DFT results

Compound; Space group; Case; Functional; Volume [Å^3/atom]; expt.
Sr(ClO4)2; C2/m; -; r2SCAN; 12.8; Sr(ClO4)2 (Pbca): volume 14.79 Å³/atom (298 K, diffraction)
CoNi5Rh; Cm; -; r2SCAN; 11.1; -
Pd4SbTe7; R3; -; vdW-DF-cx; 23.8; -
TiVMn; P4mm; -; r2SCAN; 14.7; -
Tl2HgPdF6; C2/m; -; r2SCAN; 16.9; -
KCdAs; P6_3/mmc; -; HSEsol; 29.1; -
tetragonal Mn2PtGa; I-4m2; -; r2SCAN; 14.5; -
HgFeF5; Immm; -; r²SCAN+U; 15.2; -
Bi2Ir2O7 pyrochlore; -; -; r2SCAN; 12.5; -
CsTi2Cl7; P2_1/m; -; r2SCAN; 27.7; CsTi2Cl7 (P2/c): volume 26.16 Å³/atom (diffraction)
Ba5IrGe2; Fmmm; -; r2SCAN; 35.9; -
LaRhPH; I41md; -; r2SCAN; 15.8; -
Fe2O3; Pnma; -; PBE; 17.3; Fe2O3 (R-3c): volume 10.06 Å³/atom (diffraction)
RbAlPCl7; R3; -; PBE; 39.3; -
Ta4CoIr; I422; -; r2SCAN; 16.4; -
TlYZrS6; C2/m; -; r²SCAN+rVV10; 23.0; -
TlBa4Cu3O8; I4/mmm; -; r²SCANh; 16.6; -
CsCo2(PO4)2; I-4; -; r2SCAN; 19.1; -
Rb3Mn4Fe2Sb6; C2/m; -; r2SCAN; 29.3; -
Ho3InO6; R3; -; optB86b-vdW; 14.0; -
GdRu4Si3B; P4/nmm; -; PBE; 14.0; -
LiMgAlH6; R3; -; r2SCAN; 9.3; -
TaW4SiB2; C2/m; no spin; PBE; 13.0; -
GdZrAu2Ga2; P-6m2; -; r2SCAN; 19.8; -
Th3SbN3F3; R3m; -; r²SCAN+rVV10; 18.2; -
WO3; R3; -; r²SCAN+D4; 13.2; WO3 (P21/c): volume 13.24 Å³/atom (diffraction)
ZrSnF6; Cmme; -; r²SCAN+rVV10; 13.8; ZrSnF6 (P2/c): volume 13.83 Å³/atom (295 K, diffraction)
Na5(BF4)2F3; P3; -; r2SCAN; 13.4; -
(P3N3Br2Cl4)(Br2); Cm; -; r²SCAN+D4; 26.1; -
La2CuSbS5; Ima2; -; r²SCAN+rVV10; 23.6; -
Y6NiAl2; Immm; -; r2SCAN; 26.6; -
CsSi; I-4; -; r²SCAN+rVV10; 39.6; CsSi (P-43n): volume 38.53 Å³/atom (293 K, diffraction)